Calculated properties

Formula; Symmetry; Theory; Remark; Result; measured
Li3BAs2Se8; P-4; r2SCAN; -; net Bader charge of selenium -0.58 e; -
Na2Ca8Pb3Bi2; I4/mmm; PBE; -; atomic volume 37.3 A^3/atom; -
TlFeBr3; Imma; r²SCAN+U+rVV10; -; "largest altermagnetic band splitting 0.25 eV; average altermagnetic spin splitting 0.036 eV; altermagnetic (AM) stabilisation energy ΔE = min(E_non-AM) − min(EAM) 12.3 meV per magnetic atom"; -
Zr6Ni2Sn; Immm; r2SCAN; -; total magnetic moment per atom 0.16 μB/atom; -
PbBiInTe4; P3m1; r²SCAN+rVV10; -; energy cost of exfoliation per unit area (ΔE_exf) 18.9 meV/Å²; -
LaNi2P2; I4/mmm; r2SCAN; -; atomic volume 16.0 A^3/atom; volume = 15.47 Å³/atom (diffraction)
Cs3InSn4; Pmn2_1; HSE06; -; calculated minimum direct band gap 1.29 eV; -
Co2Al2Cr7S16; R3m; r2SCAN; -; formation enthalpy -1.00 eV per atom; -
RbBaNb2S6; P-3m1; HSE06; -; calculated minimum direct band gap 0.76 eV; -
Ba4CoRe2O12; R-3m; r²SCAN+U; the magnetic order is undecided; total magnetic moment per atom 0.16 μB/atom; saturation moment per atom = 0.08421 μB (powder, 1.8 K, SQUID saturation magnetization)
2H-TaSe2; P63/mmc; rev-vdW-DF2; -; formation enthalpy -0.81 eV per atom; -
HfSi3C4; R3m; PBE; -; total magnetic moment per atom 0.00 μB/atom; -